DFT results

antifluorite potassium telluride | rSCAN | atomic volume: 46 Å³/atom [measured: volume 46.50 Å³/atom (diffraction)]
Ni9Al2Ge [P4/mmm], (100)-plane biaxial strain: +0.75% | PBEsol | highest spin moment of any atom: 0.237 Bohr magnetons | E_strain: 0.946 meV atom⁻¹ | mean in-plane stress σ∥ (positive = tensile): 1.740 GPa
Ni4GeSi3 [Pm] | PBEsol | atomic volume: 12 Å³/atom
InGaTe3 [P63/mmc] | PBE | atomic volume: 33 Å³/atom
Si3GeSn2 [I-4m2], at 3 GPa | PBEsol | change in cell volume: -4.005 %
Ti4C3 [R-3m], lattice fixed to that of Al4C3 | PBE | density of states N(E) averaged over approximately EF ± 0.2 eV: 0.714 states/eV per atom
PbHf2SiO8 [Imm2] | PBE | calculated Eg^dir: 1.165 eV
Ga5AlAs6 [Cm] | PBE | electron effective mass m*: 0.02 m_0